- Rb6KMnAs4 (space group Pmn21): PBE average volume per atom 37.3 Å³ per atom
- Sn4P3 (space group R-3m), +0.75% uniaxial strain along [11-20]: PBE average volume per atom 24.0 Å³ per atom
- hexagonal copper(II) selenide, under biaxial strain of +2.4% in the (0001) plane: PET-OMAD-S (machine-learned potential) average volume per atom 20.1 Å³ per atom; vs experiment: unstrained CuSe (P63/mmc): volume = 19.31 Å³/atom (diffraction)
- MgZn$_{2}$O$_{3}$ (space group Cm): PBEsol average volume per atom 11.8 Å³ per atom
- Pt$_{3}$Al (space group Pm$\bar{3}$m): PBE average volume per atom 15.0 Å³ per atom
- Pt$_{2}$TlS$_{3}$ (space group P$\bar{3}$m1), under biaxial strain of +0.75% in the (0001) plane: SevenNet-l3i5 (machine-learned potential) average volume per atom 23.3 Å³ per atom
- zinc-blende Sn$_{0.5}$Ge$_{0.5}$: SCAN average volume per atom 28.8 Å³ per atom
- wurtzite indium antimonide (space group P6$_{3}$mc), under biaxial strain of +2% in the (0001) plane: PET-OMAD-S (machine-learned potential) average volume per atom 35.5 Å³ per atom; vs experiment: unstrained InSb (F-43m): volume = 34.12 Å³/atom (diffraction)
- Hf2CN (space group R-3m): PBEsol average volume per atom 11.8 Å³ per atom
- hexagonal Ge2Sb2Te5 (space group P-3m1), +1% uniaxial strain along [11-20]: rev-vdW-DF2 average volume per atom 30.3 Å³ per atom
- CdI2-type iridium ditelluride, under biaxial strain of +1.5% in the (11$\bar{2}$0) plane: PBE+D3(BJ) average volume per atom 24.1 Å³ per atom; vs experiment: unstrained IrTe2 (C2): volume = 23.77 Å³/atom (100 K, diffraction)
- ZrTiN2 (space group R-3m), +1.6% biaxial strain in the (0001) plane: LAK average volume per atom 11.3 Å³ per atom